Calculated properties

MoSe₂ [No. 166] was studied in LDA, where its volume equals 19.1 Å³ per atom.

Within PET-OMAD-S (machine-learned potential), alpha-ZrSi is found to have a volume of 17.3 Å³ per atom. In experiments on it, the volume is 17.41 Å³/atom (diffraction).

NiWB₂ [No. 6] was studied in r²SCAN+rVV10, where its volume equals 9.2 Å³ per atom.

Within LDA, L12 Pt3Sn [Pm-3m] is found to have a volume of 15.9 Å³ per atom. Experimentally, it has a volume of 16.00 Å³/atom (diffraction).

Within r2SCAN, L21 NbRu₂Al (+1.6% uniaxial strain along [001]) is found to have a volume of 14.7 Å³ per atom. Experiment gives unstrained NbRu2Al (Fm-3m) a volume of 14.43 Å³/atom (diffraction).

Within r2SCAN, K₂SrPb₂Se₄ [No. 12] is found to have a volume of 33.4 Å³ per atom.

Cu₂HgZrSe₂Te₂ [No. 42] (-1% biaxial strain in the (100) plane) was studied in HSE06, where its volume equals 27.4 Å³ per atom.

Within HISS, Cu₂AsTe [No. 187] is found to have a volume of 18.1 Å³ per atom.

AlBNAs [R3m] was studied in r2SCAN, where its volume equals 12.4 Å³ per atom.

Within r2SCAN, LaPtSi₃ [No. 42] is found to have a volume of 18.4 Å³ per atom.

InGaAl₂P₄ [No. 8] (-3% biaxial strain in the (001) plane) was studied in MACE-MPA-0+D3(BJ) (machine-learned potential), where its volume equals 20.9 Å³ per atom.

Ca4Zn4Si3Ge [Imm2] was studied in PET-OMat-S (machine-learned potential), where its volume equals 21.3 Å³ per atom.

BaCuSn [No. 194] was studied in HSEsol+SOC, where its volume equals 29.5 Å³ per atom.

Sc₂SbSe [No. 166] was studied in PET-OMat-S (machine-learned potential), where its volume equals 23.0 Å³ per atom.

Within sX-LDA, Li₂SrTiO₄ [No. 121] is found to have a volume of 11.2 Å³ per atom.

Zn₂SeTe [No. 156] was studied in r2SCAN, where its volume equals 25.6 Å³ per atom.

Within r2SCAN, Be₂Sn₂PAs₃ [No. 5] (-1.5% biaxial strain in the (001) plane) is found to have a volume of 21.2 Å³ per atom.

Within rev-vdW-DF2, Li2PbCl4 [C2/m] is found to have a volume of 25.6 Å³ per atom.

Ba₂OPo [No. 129] was studied in PET-MAD-S 1.6 (machine-learned potential), where its volume equals 32.8 Å³ per atom.

Within PBEsol, Hf2Ru3Sn [P-3m1] is found to have a volume of 16.3 Å³ per atom.

Ti₆MoWCo₄ [No. 139] was studied in MS-B86bl, where its volume equals 14.0 Å³ per atom.

In₃Ga₂As₂Bi₃ [No. 160] was studied in SevenNet-0 (machine-learned potential), where its volume equals 33.0 Å³ per atom.

Ba₂Sr₂Zn [No. 123] was studied in PET-OMat-S (machine-learned potential), where its volume equals 52.8 Å³ per atom.

SrPtSeO₆ [No. 149] was studied in MACE-MPA-0 (machine-learned potential), where its volume equals 13.9 Å³ per atom.

Cd₂Zn₄TeSSe₄ [No. 1] was studied in Stillinger-Weber (force field), where its volume equals 24.8 Å³ per atom.

Within r2SCAN, NbPO5 [P4/nmm] is found to have a volume of 12.1 Å³ per atom. As measured, NbPO5 (P4/n) has a volume of 11.97 Å³/atom (diffraction).

Within HSE06, Sn4S3Se [C2/m] is found to have a volume of 25.1 Å³ per atom.

Ni2GeO4 [Fd-3m] (+2% biaxial strain in the (001) plane) was studied in PET-OMat-S (machine-learned potential), where its volume equals 10.5 Å³ per atom.

Ca₃InO [No. 221] was studied in HSE06, where its volume equals 23.3 Å³ per atom.

Within PET-OMat-S (machine-learned potential), Mo₂IrRh [No. 25] is found to have a volume of 14.8 Å³ per atom.

Al2O3 [R-3] was studied in PBEsol, where its volume equals 9.0 Å³ per atom. Experimentally, Al2O3 (R-3c) has a volume of 8.47 Å³/atom (diffraction).

Within PBEsol, Rb₂BaMgSb₂ [No. 115] is found to have a volume of 40.8 Å³ per atom.